Computed values

compound, space group, system, method, remark, result, experiment
SrRhCoSi₂(100) surface, I-4m2, 4.0 Å film, r2SCAN, -, work function Φ 3.76 eV, -
triclinic Sr₂MgMoO₆, -, "Cl(O) center (site 1 of 3), 1 in 24", DD-RSH-CAM, -, calculated largest eigenvalue gap in the neighborhood of the Fermi level 2.574 eV; calculated E_LUMO − E_HOMO 1.612 eV; maximum spin magnetic moment on a single atom 0.589 μ_B, "undoped Sr2MgMoO6 (P-1): optical gap = 2.7 eV (at room temperature, from the onset of optical absorption)"
In₂Al₅P₂As₅, Cm, "Va(Al) (q = 0) center (site 1 of 5), 42-atom cell, from the pure elements", r2SCAN+SOC, -, formation energy 4.66 eV, -
RuO₂, P4₂/mnm, -, WC, -, DOS near EF (about ±0.4 eV) 0.686 states/eV per atom, -
FePt, C2/m, -, PBEsol, -, net spin moment 1.60 Bohr magnetons per atom, "FePt (L1_0, P4/mmm): saturation moment per atom = 1.7 μB (approximate value, magnetometry)"
A15 Nb₃Si, -, "Mo(Si) center, 1 in 8", MGGAC, -, DOS near EF (about ±0.4 eV) 0.893 states/eV per atom, -
Sc2CuGa2, C2/m, "(010) surface, 6.2 Å film", HSE06, -, calculated band-gap energy 0.00 eV, -
TiCoIr, Imma, -, MACE-MPA-0 (machine-learned potential), -, Voigt–Reuss–Hill shear modulus 81.10 GPa; Hill-averaged Young's modulus 217.6 GPa; max. Γ phonon freq. (computed cell) 361.1 1/cm; Poisson's ratio (Voigt–Reuss–Hill average) 0.342; longitudinal sound speed in the polycrystalline material 5.349 km/s; vt (polycrystal) 2.623 km/s, -
VPt₃S₄Se₄, Pm, -, r2SCAN+D3(BJ), -, net spin moment 0.08 Bohr magnetons per atom, -
YPSe₄, -, 2D sheet, HSE06, -, calculated largest eigenvalue gap in the neighborhood of the Fermi level 2.399 eV; calculated E_LUMO − E_HOMO 2.399 eV, -
RhSn2, I4/mcm, -, LDA, doubtful: it includes the strain energy of another functional's geometry, E_form -0.42 eV/atom, -
Li₂HfCl₆, R-3, "2D sheet, 1 layer", vdW-DF2, -, calculated band-gap energy 4.33 eV, -
Ni₈PtSi₃, P1, close pair, PET-OMAD-S (machine-learned potential), "doubtful: the cells may differ in a second way, such as a distortion that only some of them made, so their differences needn't come from the stated change", pair association energy (negative favors association) 0.033 eV, -
La3Al4Ge2, C2/m, "Bi substituting for Ge, 1 in 6", r2SCAN, -, unit-cell parameter a 11.73 angstrom; b lattice parameter 4.375 angstrom; lattice constant c 8.806 angstrom; ⟨d⟩ from the doped site to its 3 NNs 2.714 angstrom; volume change per atom 1.817 %, -
ZrCd₃, Pm-3m, "Cᵢ (q = 0) center, 32-atom cell", PBEsol, -, DOS near EF (about ±0.4 eV) 0.638 states/eV per atom, -
Tl₃InSc₄O₈, Pm, -, HSE06, -, mixing energy relative to TlScO₂ and InScO₂ in the Ima2 structure -1.429 meV atom⁻¹, -